First-principles data

| Compound | Space group | System | experiment | Functional | Result |
|---|---|---|---|---|---|
| Ga2In3PSb4 | R3m, No. 160 | - | - | GGA-PBEsol | lowest optical phonon at the zone centre (negative if imaginary) 26.75 cm⁻¹ |
| CaCs2I4 | I4/mmm, No. 139 | - | - | AM05 | calculated widest gap near the Fermi level 3.683 eV; calculated gap between filled and empty levels 3.683 eV |
| AsO2 | Pnma | - | volume 13.63 Å³/atom (diffraction) | SevenNet-0+D3(BJ) (machine-learned potential) | volume 13.9 Å³ per atom |
| Pt7Ni2 | - | (11-20) film, about 7 Å thick ({211} on the underlying cubic axes), with Pd for the outermost Pt | - | GGA-PBEsol | mean distance to the nearest neighbour 2.587 Å; height between the outermost atoms 6.097 Å; distance from a replaced site to the nearest atom of the rest of the film 2.623 Å |